We ran AM05 on NbP (space group #109) (+3% equibiaxial strain in (110), other strain components zero) and found that its ΔE vs. the undeformed cell is 39.65 meV/atom and its mean biaxial stress (tension positive) is 12.91 GPa.
We ran DFT-PBEsol on Bi2PtSnO6 (space group R-3) and found that its ΔEf is -1.03 eV per atom.
When W3MoSe8 (space group Imm2) (-1% biaxial strain in the (001) plane) is calculated with GFN1-xTB (tight binding), the atomic volume is 18.7 A^3/atom.
When ScAlO3 (space group #12) (under biaxial strain of +4.5% in the (001) plane) is calculated with rigid-ion Morse (force field), the atomic volume is 11.6 A^3/atom. In experiments on unstrained ScAlO3 (Pnma), the volume is 9.30 Å³/atom (283 K, diffraction).
We ran PET-OMat-S (machine-learned potential) on rock-salt VN (remark: without LO-TO splitting) and found that its top zone-centre optical mode is 350 cm-1.
We ran MACE-MPA-0 (machine-learned potential) on MgZnAl4O8 (space group F-43m) and found that its bulk modulus K is 192 GPa.
We ran DFT-PBE on Mn2AlB2 MAB phase (space group #65) (magnetic moments reversed on every other (100) plane) and found that its atomic volume is 9.0 A^3/atom. Measurements on Mn2AlB2 (Cmmm) find a volume of 9.35 Å³/atom (diffraction).
We ran DFT (r2SCAN) on CuAg7O4 (space group #166) (remark: doubtful: the gap is so narrow that the bands may be inverted) and found that its electron effective mass is 1.19 m_e.
When InCo2Sb (space group #187) is calculated with revPBE, the calculated VBM–CBM gap is 0.00 eV.
We ran DFT-PBE on cubic perovskite KNbO3 and found that its density is 4.582 g/cc, its mean NN distance is 2.180 Å, its a-axis lattice constant is 4.026 Å and its shortest interatomic distance involving Nb is 2.013 Å. As measured, KNbO3 (Pm-3m) has a density of 4.634 g/cm³ (cubic perovskite, calculated from crystal structure) and a = 4.015 Å (perovskite, 298 K, indexed as cubic).
When InAl7 (space group #123) is calculated with PET-OMAD-S (machine-learned potential), the elastic constant C44 is 29.71 GPa.
When SiGe (space group F-43m) (on the lattice of SiSn) is calculated with DFT (r2SCAN), the longitudinal wave velocity of the polycrystalline aggregate is 4.941 km/s, the S-wave velocity of the polycrystalline material is 3.666 km/s and the elastic-constant Debye temperature TD is 390.6 K.